DFT results

## wurtzite InP (P63mc)
DFT (PBEsol) results
theoretical VBM–CBM gap: 0.64 eV
experiment: InP (P63mc): band gap 1.42 eV (nanostructure, 300 K, photoluminescence)

## Ge1 N4 Si2 (Pm), uniaxial [100] strain of +1.6%
GFN1-xTB (tight binding) results
theoretical VBM–CBM gap: 3.70 eV